Within r2SCAN, tetragonal CaVMnP₂ (I-4m2, no. 119) (remark: doubtful) is found to have a minimum optical phonon frequency ω_min at the Γ point (imaginary modes negative) of 118.4 cm^-1.
Within PBEsol, monoclinic Mg₂Hg₂BeZn₃S₈ (Pm, no. 6) is found to have a photon energy at which the absorption coefficient reaches 10 μm⁻¹ of 2.888 eV, a reflectance at 589 nm of 22.11 %, a refractive index at a wavelength of 589 nm of 2.754, an extinction coefficient k at 589 nm of 0.226, a refractive index at a wavelength of 193 nm of 2.543 and an extinction coefficient k at 193 nm of 1.890.
Within HSE06, ZrNb3Se8 (R-3m) (on the lattice of ZrTi3Se8) is found to have a near-Fermi-level density of states (DOS, window half-width ≈ 0.4 eV) of 0.386 states/eV per atom.
Within MACE-MPA-0 (machine-learned potential), orthorhombic BaMgLa₂O₅ (Immm, no. 71) is found to have a minimum optical phonon frequency ω_min at the Γ point (imaginary modes negative) of -36.42 cm^-1.
trigonal MoMnGaC (P-3m1, no. 164) was studied in PBEsol+DMFT, where its highest long-lived on-site d-electron moment in the paramagnetic (PM) phase equals 1.875 Bohr magnetons and its largest instantaneous d-shell magnetic moment equals 2.561 Bohr magnetons.
Within r2SCAN, tetragonal Ta₆TiV₃Ag₂ (I4mm, no. 107) (lattice parameters set to Zr₆TiV₃Ag₂ values) is found to have a mean NN distance of 2.866 Å and a mean first-shell distance ⟨R⟩ for the Ta site of 3.098 Å.
A nanosheet of TiS₂ was studied in r2SCAN, where its electron affinity (EA) equals 5.75 eV.
As measured, HfSe2 (P-3m1) has a smallest direct gap of 2.02 eV (1T, reflectivity). 1T-HfSe₂ was studied in HSE06+D3, where its theoretical min. direct gap equals 2.235 eV and its directional harmonic mean hole mass ⟨1/m_h*⟩⁻¹ equals 0.262 m_e.